Calculated properties

When AlBr3Cl3Rb (No. 1) is calculated with r2SCAN, the density is 2.651 g/cm³, the mean distance to the nearest neighbour is 2.365 Å, the lattice constant a is 6.078 Å, the lattice constant b is 6.901 Å, the lattice constant c is 7.028 Å and the mean distance from Br to its nearest neighbour is 2.284 Å.
When Cs2TeS2 (Cmc21) is calculated with HISS, the lowest optical phonon at the zone centre (negative if imaginary) is 31.42 cm⁻¹.
We ran SevenNet-l3i5 (machine-learned potential) on intermetallic Au2AgSn3In2 (No. 21) (in the unit cell of Au2Ni3AgIn2) and found that its lowest optical phonon at the zone centre (negative if imaginary) is 45.27 cm⁻¹.
When ordered Ta0.5Nb0.5GeSi (No. 12) is calculated with r2SCAN+SOC, the formation energy is -0.28 eV/atom.
We ran PBEsol on intermetallic ScTiAg8 (No. 83) and found that its density of states within about 0.2 eV of the Fermi level is 0.287 states/eV per atom, its shear modulus (Hill average) is 47.98 GPa, its Young's modulus (Hill average) is 127.2 GPa, its elastic constant C11 is 165.4 GPa, its elastic constant C12 is 89.90 GPa and its elastic constant C13 is 108.3 GPa.
When magnesium aluminum boride (MgAl2B6) (No. 191) is calculated with RPA@r2SCAN, the formation energy is -0.14 eV/atom.
When Zr4PdZn (Cmmm) is calculated with HSE06, the volume is 20.3 Å³/atom.
When calcium niobium oxide (Ca5NbO6) (No. 12) (+1.2% [100] uniaxial strain) is calculated with r2SCAN (remark: without LO-TO splitting), the highest zone-center phonon frequency is 434 cm-1.
When intermetallic MnPt8 (No. 139) (+4.5% shear deformation between [100] and [001]) is calculated with PBEsol, the density of states within about 0.2 eV of the Fermi level is 1.190 states/eV per atom, the spin polarisation near the Fermi level is 26.61 %, the largest spin moment on one atom is 3.611 μB, the energy relative to the unstrained cell is 10.53 meV/atom and the shear stress is 5.090 GPa.
We ran HSE06+BSE on Al3AsP2 (No. 156) (+0.75% [1-100] uniaxial strain) and found that its refractive index at 589 nm with excitons is 3.218.
When WMoTeSe3 (Pm) is calculated with r2SCAN+SOC (remark: doubtful: it includes the strain energy of another functional's geometry), the energy of mixing from WMoSe4 and WMoTe4 in the P-6m2 structure is 13.20 meV/atom.
When intermetallic GdZn2Al2 (No. 139) is calculated with HSE06, the density of states within about 0.2 eV of the Fermi level is 0.209 states/eV per atom, the spin polarisation near the Fermi level is -24.00 %, the shear modulus (Hill average) is 53.07 GPa, the Young's modulus (Hill average) is 130.9 GPa, the elastic constant C11 is 146.9 GPa and the elastic constant C12 is 34.64 GPa.
Experiment gives Cu2GeS4Zn (I-4) a band gap of 2.11 eV (10 K, optical transmission). When kesterite Cu2GeS4Zn is calculated with PBE0-1/3, the computed smallest direct gap is 3.391 eV.
We ran PBEsol on strontium yttrium silver telluride (Sr2YAgTe4) (No. 10) and found that its elastic Debye temperature is 195.8 K.
We ran MACE-MPA-0 (machine-learned potential) on rhodium zinc boride (Rh2ZnB2) (No. 139) (remark: doubtful: it relaxed to a cell whose proportions differ from the given one's by over 8%) and found that its bulk modulus is 150 GPa.
When Ca2Li2HfSe5 (C2/m) is calculated with HSE06, the computed band gap is 1.37 eV.
We ran SevenNet-0 (machine-learned potential) on potassium lithium telluride (KLiTe) (No. 187) and found that its shear modulus (Hill average) is 11.33 GPa, its Young's modulus (Hill average) is 28.67 GPa, its elastic constant C11 is 41.34 GPa, its elastic constant C12 is 14.23 GPa, its elastic constant C13 is 8.05 GPa and its elastic constant C33 is 40.47 GPa.
We ran LDA on Nb3S3SeTe2 (No. 8) and found that its density of states within about 0.2 eV of the Fermi level is 0.868 states/eV per atom.
We ran PET-OMat-S (machine-learned potential) on scandium tungsten boride (ScW2B6) (No. 191) and found that its shear modulus (Hill average) is 165.2 GPa, its Young's modulus (Hill average) is 409.3 GPa, its elastic constant C11 is 527.6 GPa, its elastic constant C12 is 103.7 GPa, its elastic constant C13 is 198.3 GPa and its elastic constant C33 is 319.7 GPa.
We ran HISS+SOC on silver mercury gallium sulfide (AgHg2GaS4) (No. 121) and found that its computed smallest direct gap is 1.717 eV, its hole mass (harmonic mean over directions) is 0.493 m_e, its shear modulus (Hill average) is 21.75 GPa, its Young's modulus (Hill average) is 58.98 GPa, its elastic constant C11 is 87.26 GPa and its elastic constant C12 is 59.56 GPa.
When strontium cadmium silicide (SrCdSi) (No. 119) (in the unit cell of SrAgSi) is calculated with HSE06, the computed band gap is 0.00 eV.
We ran optB88-vdW on indium zirconium fluoride (In2ZrF6) (No. 164) ((0001) biaxial strain, ε = -2.4%) and found that its volume is 17.0 Å³/atom.
When Al5NPAs3 (Cm) is calculated with r2SCAN, the hole mass (harmonic mean over directions) is 0.431 m_e and the highest zone-centre vibration of the computed cell is 653.9 cm⁻¹.
When Li2S2Se2SiZn (No. 5) is calculated with PBEsol, the volume is 20.3 Å³/atom.